La2BiO2 (lanthanum bismuth oxide) (space group Cmcm, orthorhombic) by r²SCAN+rVV10 → magnetization M 0.0 μ_B/atom
CuHg2Be2InTe6 (space group C2), interstitial H by the study of a defect (r²SCAN+rVV10, against HSE06's band edges) → mid-gap defect formation energy in the most favourable chemical-potential limit 1.70 eV
(2 3 1) Be6PbGe5P12 surface (space group P1, triclinic) by DFT (r2SCAN) → surface energy σ 1.1 J m⁻²
K2As3 (potassium arsenide) (space group Fddd, orthorhombic) by DFT (r2SCAN) → magnetization M 0.0 μ_B/atom
Zr4SiN2 (space group Cmcm, orthorhombic), V_N^{0}, N-rich chemical potentials by DFT (r2SCAN) → formation energy E_f 3.9 eV
Nb4SiC3 (space group P63/mmc) by DFT (r2SCAN) → formation enthalpy -0.6 eV atom⁻¹
Na2PtCuSn2 (space group P21/m), (10-1) surface by DFT (r2SCAN) → r2SCAN molecular adsorption energy of CO2 -0.64 eV
CdO (cadmium oxide) (space group F-43m, cubic) by r²SCAN+rVV10 → formation enthalpy -1.2 eV atom⁻¹; vs experiment: CdO (monteponite, Fm-3m): formation enthalpy -258.2 kJ/mol
SrLa2Sc2Al2SiO12 (space group I41/acd) by an estimate of Ce³⁺'s light (r²SCAN+U ΔSCF and a learned potential's force constants) → estimated Stokes shift for trivalent cerium 0.34 eV, est. emission FWHM per band (Ce³⁺ doublet, 300 K) 253 meV
Li2GdAlO4 (lithium gadolinium aluminum oxide) (space group I-42m, tetragonal) by hybrid DFT (HSE06) → computed band-gap energy 6.8 eV
Co6Ta2O9(TeO3)2 (space group R32, rhombohedral) by r²SCAN+U+rVV10 → bulk modulus K 67 GPa
LiMg7Mo16O32 (lithium magnesium molybdenum oxide) (space group P1, triclinic) by r²SCAN+U → formation enthalpy -2.2 eV atom⁻¹
3R-molybdenum disulfide (space group R3m, rhombohedral) by DFT (r2SCAN) → electronic part of the relative permittivity at the r²SCAN level 11.91; vs experiment: MoS2 (P63/mmc): electronic permittivity 6.2 (single crystal, along c, oscillator fit to polarized infrared reflectance)
monoclinic Pr2SiO4Te by DFT (r2SCAN) → bulk modulus K 83 GPa
Li6InN3 (lithium indium nitride) (space group Cc, monoclinic) by DFT (r2SCAN) → crystallographic density Dx 3.40 g/cm3, decomposition energy ΔEd (compound minus competing phases) 20 meV/atom, cohesive energy per atom 3.05 eV atom⁻¹
PdScO2 (palladium scandium oxide) (space group R-3m, rhombohedral) by DFT (r2SCAN) → crystallographic density Dx 5.83 g/cm3, decomposition energy ΔEd (compound minus competing phases) 123 meV/atom, cohesive energy per atom 5.89 eV atom⁻¹, electronic density of states at the Fermi level N(EF) 0.14 per eV per atom
ordered In0.5GaAl0.5O3 (space group Pna21, orthorhombic) by r²SCAN+rVV10 → bulk modulus K 169 GPa
Mg10Ni3O16 (magnesium nickel oxide) (space group C2/m, monoclinic), spin polarization neglected by hybrid DFT (HSE06) → volume per atom 10 A^3/atom
La3Ni13B2 (lanthanum nickel boride) (space group P6/mmm, hexagonal) by DFT (r2SCAN) → crystallographic density Dx 8.35 g/cm3, decomposition energy ΔEd (compound minus competing phases) 5 meV/atom, cohesive energy per atom 5.03 eV atom⁻¹, electronic density of states at the Fermi level N(EF) 0.47 per eV per atom
OsSb2Se (space group P21/c, monoclinic) by DFT (PBEsol) → formation enthalpy -0.1 eV atom⁻¹
Fe2TaN3 (space group Cmc21) by hybrid DFT (HSE06) → computed band-gap energy 1.4 eV
RbLiO (space group P21/m) by hybrid DFT (HSE06) → computed smallest direct band-gap energy Eg,dir 3.17 eV, computed band gap including spin-orbit coupling 3.15 eV, crystallographic density Dx 3.33 g/cm3, decomposition energy ΔEd (compound minus competing phases) -3 meV/atom
NaScS2 (sodium scandium sulfide) (space group R-3m, rhombohedral) by the study of doping limits (r²SCAN, against HSE06's band edges) → VBM-referenced Fermi energy at the hole-doping limit 0.15 eV, n-type pinning energy below the CBM -0.53 eV, larger of the n-type and p-type doping limits 0.15 eV
Ti2V2O9 (titanium vanadium oxide) (space group C2/m, monoclinic) by r²SCAN+rVV10 → formation enthalpy -2.9 eV atom⁻¹
Ga4Sn3Ta3S20 (gallium tin tantalum sulfide) (space group P1, triclinic), (1 5 -1)-oriented surface by DFT (r2SCAN) (remark: perhaps lowered by a distortion) → surface energy σ 0.1 J m⁻²
Tl3AsSe3 (thallium arsenic selenide) (space group R3m, rhombohedral) by G0W0 with spin-orbit coupling → computed band-gap energy 1.2 eV; vs experiment: band gap 1.3 eV
AgZn7Al7GeP8S8 (space group R3m) by r²SCANh → volume per atom 20 A^3/atom
Rb2Mg7Mo12O32 (rubidium magnesium molybdenum oxide) (space group P-3m1, trigonal) by DFT (r2SCAN) → crystal elongation from the Wulff construction 1, flatness of the Wulff polyhedron 4.48, fraction of the Wulff shape covered by the predominant {hkl} family 71 %, average surface energy γ_avg of the Wulff particle 0.56 J m⁻², nanoparticle formation energy (size 5 nm) -2.262 eV atom⁻¹
KCuTiS3 (potassium copper titanium sulfide) (space group Cmcm, orthorhombic) by DFT (r2SCAN) → bulk modulus K 46 GPa
Mg5Zn3O8 (space group I4/mmm) by DFT (r2SCAN) → magnetization M 0.0 μ_B/atom
Ge-fresnoite (barium titanium germanate) (space group P4bm, tetragonal) by DFT (r2SCAN) → crystallographic density Dx 4.79 g/cm3, decomposition energy ΔEd (compound minus competing phases) 11 meV/atom, cohesive energy per atom 5.68 eV atom⁻¹; vs experiment: density 4.89 g/cm³ (fresnoite type, powder, X-ray)
Zr2CTe (space group P63/mmc, hexagonal) by DFT (r2SCAN) → formation enthalpy -1.1 eV atom⁻¹